Computed values

With DFT-PBE, we obtain for gallium on the lithium site (Ga$_\text{Li}$) in LiIn$_{2}$ (space group P$\bar{3}$m1) (11.1% Ga) (remark: doubtful: the k-mesh, or the interpolation on it, may be too coarse) a mean density of states in a window of roughly ±0.4 eV centred on E$_{F}$ of 0.421 states/eV per atom. With HSE06@PBE, we obtain for the (11-20) surface of InAlSb2 (space group R3m) (11.4 Å film) a calculated smallest direct gap of 1.184 eV. Calculations on selenium on the chlorine site (Se$_\text{Cl}$) in lanthanum chloride (space group P$\bar{3}$) (1 in 18) with DFT-PBEsol yield a calculated largest spacing between adjacent energy levels near the Fermi level of 2.199 eV and a calculated E$_{gap}$ (HOMO-LUMO) of 0.488 eV. Experiment gives undoped LaCl3 (P63/m) a band gap of 7.0 eV. With DFT (r2SCAN), we obtain for a (001)-oriented surface of Pt2Mo-type VNi$_{2}$ (space group Immm) (11.3 Å film) (remark: doubtful: it includes the strain energy of another functional's geometry) an E$_{surf}$ of 2.99 J m⁻². Calculations on the (010) surface of WP2 (space group Cmc21) (22.4 Å film) with RPBE (remark: doubtful: it includes the strain energy of another functional's geometry) yield an E$_{surf}$ of 1.25 J m⁻². Calculations on a free-standing 2D crystal of GeSb$_{2}$Se$_{4}$ (under +2.4% of biaxial strain in its plane) with DFT (r2SCAN) (remark: doubtful) yield an E$_{vac}$ − E$_{VBM}$ of 5.97 eV. Calculations on a (111) film of Fe3Ni (about 8 Å thick, with Mo for the outermost Fe) with DFT-PBE yield a mean density of states in a window of roughly ±0.2 eV centred on E$_{F}$ of 1.126 states/eV per atom, a spin polarization P close to the Fermi level of -6.28 % and a maximum site-projected spin moment of 1.605 Bohr magnetons. Calculations on sulfur on the phosphorus site (S$_\text{P}$) in GaAlNP (space group Pmm2) (1 in 8) with DFT-PBE yield a ΔE$_{sub}$ of -0.83 eV. With DFT (LDA), we obtain for a (11$\bar{2}$0)-oriented surface of CaGa$_{2}$Sb$_{2}$ (space group R$\bar{3}$m) (8.7 Å film) an E$_{vac}$ − E$_{VBM}$ of 4.10 eV. Calculations on the (0001) surface of hexagonal WSi2 (space group P6222) (13.3 Å film) with DFT (LDA) yield a work function φ of 4.42 eV. In the lab, WSi2 (I4/mmm) shows a work function of 4.7 eV (approximate mid-value of reported values). With PBEsol+D3(BJ), we obtain for the (111) surface of LaIn3 (space group Pm-3m) (5.4 Å film) a mean density of states in a window of roughly ±0.2 eV centred on E$_{F}$ of 0.539 states/eV per atom. Calculations on a neutral hafnium vacancy defect (Vac$_\text{Hf}$) in HfNiGe (space group I$\bar{4}$m2) (under +2% of biaxial strain in the (001) plane (on the ordered crystal's own axes), 24-atom cell) with DFT-PBEsol (remark: doubtful: the moment doesn't fit the electron count, so bands are partly filled on this k-mesh) yield a M$_{tot}$ per cell of 0.725 Bohr magnetons and a maximum site-projected spin moment of 0.087 Bohr magnetons. With DFT-PBE, we obtain for mercury on the indium site (Hg$_\text{In}$) (site 1 of 6) in In$_{6}$PAs$_{3}$Sb$_{2}$ (space group P3m1) (16.7% Hg) a lattice constant a of 4.039 Å, a unit-cell parameter c of 21.14 Å, an average of the 6 shortest interatomic distances from the doping site of 2.946 Å and a relative change in mean atomic volume of -0.836 %. Calculations on HfSn$_{4}$S$_{7}$Se$_{3}$ (space group P1) with PBE0@PBE yield a calculated largest spacing between adjacent energy levels near the Fermi level of 1.949 eV and a calculated E$_{gap}$ (HOMO-LUMO) of 1.949 eV. Calculations on Zr substituting for Nb (site 1 of 5) in Ta3Nb5N8 (space group Pm) (1 in 10) with DFT-PBEsol yield a ΔE$_{sub}$ of -1.07 eV. With DFT-PBEsol, we obtain for a (110)-oriented surface of rock-salt yttrium nitride (space group Fm$\bar{3}$m) (6.9 Å film) (remark: doubtful: it includes the strain energy of another functional's geometry) an E$_{surf}$ of 2.14 J m⁻².